WO3 (No. 113) (-1.6% uniaxial deformation along [001]) was studied in SOGGA11, where its calculated band gap equals 1.11 eV. Measurements on unstrained WO3 (phase not stated) find a band gap of 2.8 eV (orthorhombic). Mo3Ru3AgAl (No. 25) ([010], [001] shear strain component = +1.5%) was studied in AM05, where its calculated band gap equals 0.00 eV. Within HSE06, SrAsH (R3m) (+1.5% biaxial strain in the (0001) plane, other dimensions held) is found to have a calculated band gap of 1.42 eV. Na2Bi2O2SSe (No. 8) was studied in HSE06, where its calculated band gap equals 2.01 eV. Within evGW0@PBEsol, AlSBr (C2/m) is found to have a calculated band gap of 5.76 eV. BaBiBS4 (No. 12) was studied in PBEsol, where its calculated band gap equals 1.66 eV. Measurements on it find a band gap of 2.34 eV (experimental value quoted from Geng et al.). SnAu2SbBi2 (No. 8) (1 GPa) was studied in HISS+SOC, where its calculated band gap equals 0.00 eV. Within HSE12s, MnPt3Ni4 (No. 123) (remark: not the ground state) is found to have a calculated band gap of 0.00 eV. Within HSE03+SOC, Cr6AgSe8 (No. 148) is found to have a calculated band gap of 0.00 eV. Within HSE06, ZrNi4Sb (No. 216) (+2.4% (001) biaxial strain, out-of-plane dimension fixed) is found to have a calculated band gap of 0.00 eV. Within SCAN+rVV10, CrFe2Ni5 (No. 139) ((001) biaxial strain, ε = -2%) is found to have a calculated band gap of 0.00 eV. Within HSE06+D3, C16H16N2S4 (No. 2) (2 GPa) is found to have a calculated band gap of 2.74 eV. ZrSn3S7Te (No. 156) (+1.6% uniaxial deformation along [1-100]) was studied in HSE06, where its calculated band gap equals 0.00 eV. ZrTi3Se12 (Cm) (+1% uniaxial strain along [100], other dimensions held) was studied in HSE06+D3, where its calculated band gap equals 0.78 eV. Within WC, InScB2N4 (P3m1) (on the lattice of InAlB2N4) is found to have a calculated band gap of 1.49 eV. Ba2CdN2 (No. 139) (-0.5% uniaxial deformation along [110]) was studied in WC, where its calculated band gap equals 0.34 eV. Within r2SCAN, SiGeO4 (No. 82) is found to have a calculated band gap of 5.51 eV. Pt5Cu (No. 189) ([0001], [1-100] shear strain component = +1.8%) was studied in r2SCAN+SOC, where its calculated band gap equals 0.00 eV. Within DD-r2SCANH, Mg2ZnO3 (P-3m1) is found to have a calculated band gap of 6.34 eV. Rb2Na2Pb4SbAs3 (No. 8) was studied in MS0, where its calculated band gap equals 0.37 eV. SnSSe (Pmn21) was studied in r2SCAN, where its calculated band gap equals 1.08 eV. Experimentally, SnSSe (alloy, P-3m1) has a band gap of 1.59 eV (nanostructure, diffuse reflectance). Sr2Pd3CuBi4 (No. 115) (ε = -2.4% along [100], all other strain components zero) was studied in TM, where its calculated band gap equals 0.00 eV. Within PBE0, BaCaHf2O6 (No. 38) is found to have a calculated band gap of 6.02 eV. In3Ga2AlP6 (No. 6) (1.5 GPa) was studied in PBEsol, where its calculated band gap equals 1.20 eV. Pb2SiO4 (No. 62) was studied in GLLB-SC, where its calculated band gap equals 5.48 eV. Na5InF8 (No. 166) (initial symmetry C2/m) was studied in PBEsol, where its calculated band gap equals 4.56 eV. Within PBEsol, Sn2Te (Cmcm) is found to have a calculated band gap of 0.00 eV. As2O5 (No. 15) was studied in r2SCAN, where its calculated band gap equals 2.65 eV. Cu2HgSiS3Se (No. 8) was studied in HSE06, where its calculated band gap equals 1.49 eV. Within HSE06, Pb4SnS5 (No. 166) is found to have a calculated band gap of 0.60 eV. In experiments on Pb0.8Sn0.2S (alloy, Pnma), the band gap is 1.22 eV (295 K, diffuse reflectance). Within M11-L, YRu (No. 221) (ε = -2.25% along [111], all other strain components zero) is found to have a calculated band gap of 0.00 eV. CsTaAs2O8 (No. 12) ((010) biaxial strain, ε = -1%) was studied in LC-ωPBE, where its calculated band gap equals 10.75 eV.